First-principles data

## LaPdGa2 (space group Cmmm)
PBE+rVV10L results
remark: doubtful: it includes the strain energy of another functional's geometry
ΔHf: -0.76 eV/atom

## PtNi3Si4 (space group R3)
r²SCAN results
remark: doubtful: it includes the strain energy of another functional's geometry
ΔHf: -0.32 eV/atom

## Al2Sc4InGaN8 (space group Cmmm)
PBEsol results
ΔHf: -1.28 eV/atom

## Cd2MnSiO6 (space group Fm-3m)
r²SCAN results
remark: not the ground state; doubtful: it includes the strain energy of another functional's geometry
ΔHf: -1.80 eV/atom

## Ruddlesden–Popper Ba3Zr2O7
PBEsol results
remark: doubtful: it includes the strain energy of another functional's geometry
ΔHf: -3.27 eV/atom

## In6AlP5As2 (space group I4mm)
LAK results
remark: doubtful: it includes the strain energy of another functional's geometry
ΔHf: -0.07 eV/atom

## PbGeAs2 (space group R3m)
PET-OMat-S+D3(BJ) (machine-learned potential) results
ΔHf: 0.15 eV/atom

## KScTi2O6 (space group Fm-3m)
PBE results
ΔHf: -2.65 eV/atom

## Sn2GeSi5 (space group P3m1)
PET-MAD-S 1.6 (machine-learned potential) results
ΔHf: 0.16 eV/atom

## MgPb2S2Se (space group Immm)
PET-MAD-S 1.6 (machine-learned potential) results
ΔHf: -0.95 eV/atom

## Bi6TeSe5 (space group P3m1)
optB88-vdW results
ΔHf: -0.32 eV/atom

## GeSi3C6 (space group Cm)
PBE results
ΔHf: 0.51 eV/atom

## HfCrN2 (space group P-3m1)
PBE results
remark: doubtful: it includes the strain energy of another functional's geometry
ΔHf: -0.86 eV/atom

## YInAl6O12 (space group P1)
PBE results
ΔHf: -2.79 eV/atom

## YCu2InO4 (space group P-3m1)
MACE-MPA-0 (machine-learned potential) results
ΔHf: -1.88 eV/atom

## beta-Sn-type indium antimonide
PBEsol results
ΔHf: -0.02 eV/atom
experimental value: InSb (F-43m): formation enthalpy -30.5 kJ/mol